Computed values

Q: What does GGA-PBE give for Fe substituting for Ge in GeSiO4 (Cmmm) (1 in 4)?
A: The lattice parameter a is 6.104 Å, the lattice parameter b is 6.173 Å, the unit cell dimension c is 2.801 Å, the mean dopant-site bond length (CN = 6) is 1.886 Å and the relative variation of the volume per atom is -0.778 %.

Task: estimate the GGA-PBEsol result for rhombohedral InN4Sc3 (R-3m).
Answer: lattice parameter a 3.202 Å and unit cell dimension c 31.04 Å

Q: What does GGA-PBEsol give for orthorhombic CuMgSe2 (Pmn21)?
A: The lattice parameter a is 4.006 Å, the lattice parameter b is 6.988 Å, the unit cell dimension c is 6.533 Å, the ρ is 4.464 g/cc, the mean nearest-neighbour distance is 2.410 Å and the closest atom–atom distance is 2.358 Å.

Task: estimate the GGA-PBE result for the Ge_{Ga} defect in cubic As3Ga4P (P-43m) (substituted fraction x = 1/16).
Answer: lattice parameter a 5.709 Å, mean dopant-site bond length (CN = 4) 2.511 Å and relative variation of the volume per atom 1.145 %

Q: What does GGA-PBE give for S substituting for N in rock-salt TiN (Fm-3m) (12.5% S)?
A: The lattice parameter a is 4.352 Å, the mean dopant-site bond length (CN = 6) is 2.357 Å and the relative variation of the volume per atom is 7.551 %.

Q: What does GGA-PBEsol give for the Cl_{S} defect in a sheet of GeSSe (substituted fraction x = 1/12)?
A: The lattice parameter a is 3.495 Å, the thickness excluding van der Waals radii is 3.095 Å, the mean dopant-site bond length (CN = 3) is 2.674 Å and the ΔA_atom/A_atom is 0.703 %.

Q: What does r²SCAN give for monoclinic P2SrZn2 (C2/m)?
A: The lattice parameter a is 7.064 Å, the lattice parameter b is 4.079 Å, the unit cell dimension c is 7.105 Å, the ρ is 4.547 g/cc, the mean nearest-neighbour distance is 2.572 Å and the Sr–neighbour distance averaged over the 6 closest atoms is 3.064 Å.

Task: estimate the rev-vdW-DF2 result for the Mg_{Sc} defect in trigonal Ge2SbScTe5 (P3m1) (substituted fraction x = 1/4).
Answer: lattice parameter a 4.216 Å, unit cell dimension c 16.94 Å, mean dopant-site bond length (CN = 6) 2.976 Å and relative variation of the volume per atom -0.553 %

Q: What does GGA-PBE give for the Ca_{La} defect in rhombohedral Ba2LaO6Ru (R-3) (substituted fraction x = 1/4)?
A: The lattice parameter a is 6.084 Å, the unit cell dimension c is 14.78 Å, the mean dopant-site bond length (CN = 6) is 2.320 Å and the relative variation of the volume per atom is -1.585 %.

Q: What does r2SCAN+D3(BJ) give for Pb substituting for Sb in BiSbSTe2 (R3m) (1 in 7)?
A: The lattice parameter a is 4.203 Å, the unit cell dimension c is 30.20 Å, the mean dopant-site bond length (CN = 6) is 3.067 Å and the relative variation of the volume per atom is 0.118 %.

Task: estimate the GGA-PBEsol result for monoclinic Cd4SSeTe2 (Cm).
Answer: lattice parameter a 7.615 Å, lattice parameter b 4.410 Å, unit cell dimension c 14.62 Å, ρ 5.605 g/cc, mean nearest-neighbour distance 2.654 Å and Cd–neighbour distance averaged over the 4 closest atoms 2.702 Å

Q: What does GGA-PBE give for Cr substituting for V in rutile VO2 (P42/mnm) (1 in 8)?
A: The lattice parameter a is 4.577 Å, the unit cell dimension c is 2.851 Å, the mean dopant-site bond length (CN = 6) is 1.950 Å and the relative variation of the volume per atom is -0.256 %.

Q: What does GGA-PBEsol give for orthorhombic TaTiW2 (Pmmm)?
A: The lattice parameter a is 3.168 Å, the lattice parameter b is 4.478 Å and the unit cell dimension c is 4.529 Å.

Task: estimate the GGA-PBE result for the Zn_{In} defect (next to 3 As and 1 P) in trigonal AsIn3P2 (P3m1) (substituted fraction x = 1/12).
Answer: lattice parameter a 4.217 Å and mean dopant-site bond length (CN = 4) 2.463 Å

Task: estimate the r²SCAN result for orthorhombic Ge3O8Si (Pmmm).
Answer: lattice parameter a 2.827 Å, lattice parameter b 6.146 Å and unit cell dimension c 6.183 Å

Q: What does r²SCAN give for monoclinic NbO5Ta (P2/m) (remark: doubtful)?
A: The lattice parameter a is 5.579 Å.

Q: What does LDA give for a slab cut parallel to the (110) plane of H2KNa (film thickness ~10 Å, {100}-oriented with respect to the parent cubic axes)?
A: The lattice parameter a is 5.131 Å, the lattice parameter b is 5.139 Å and the thickness excluding van der Waals radii is 8.094 Å.

Q: What does GGA-PBEsol give for a 2D slab of HfSiTe (biaxial strain ε_∥ = +0.5%)?
A: The lattice parameter a is 3.636 Å and the thickness excluding van der Waals radii is 6.895 Å.

Task: estimate the r²SCAN result for Ti substituting for Nb in TaNb2C3 (P-3m1) (1 in 8).
Answer: lattice parameter a 3.158 Å, unit cell dimension c 7.735 Å, mean dopant-site bond length (CN = 6) 2.216 Å and relative variation of the volume per atom -0.735 %

Q: What does r²SCAN give for the Zn_{Ga} defect in rhombohedral Al3As3BiGa (R3m) (substituted fraction x = 1/4)?
A: The lattice parameter a is 4.098 Å, the unit cell dimension c is 40.96 Å, the mean dopant-site bond length (CN = 4) is 2.466 Å and the relative variation of the volume per atom is -0.555 %.

Task: estimate the GGA-PBEsol result for the Ag_{Na} defect in monoclinic Al2LiNaO4 (C2/m) (substituted fraction x = 1/4).
Answer: lattice parameter a 10.40 Å, lattice parameter b 2.852 Å, unit cell dimension c 4.949 Å, mean dopant-site bond length (CN = 6) 2.334 Å and relative variation of the volume per atom 2.541 %

Task: estimate the rev-vdW-DF2 result for alpha-SSn (Pnma).
Answer: lattice parameter a 11.34 Å, lattice parameter b 4.025 Å and unit cell dimension c 4.318 Å
As measured, it has a = 4.329 Å (orthorhombic, a, setting, XRD, on the paper's own axes).

Task: estimate the GGA-PBEsol result for a (10-10) film of ZnTe (about 7 Å thick).
Answer: lattice parameter a 4.269 Å, lattice parameter b 7.029 Å, mean nearest-neighbour distance 2.560 Å and thickness excluding van der Waals radii 5.460 Å

Q: What does GGA-PBEsol give for the In_{Pd} defect (next to 4 Li, 1 Mg, 3 Mn and 6 Pd) in rhombohedral Li2MgMnPd4 (R-3m) (x_In = 6.25%)?
A: The lattice parameter a is 4.303 Å, the unit cell dimension c is 21.15 Å, the mean dopant-site bond length (CN = 14) is 2.843 Å and the relative variation of the volume per atom is 1.841 %.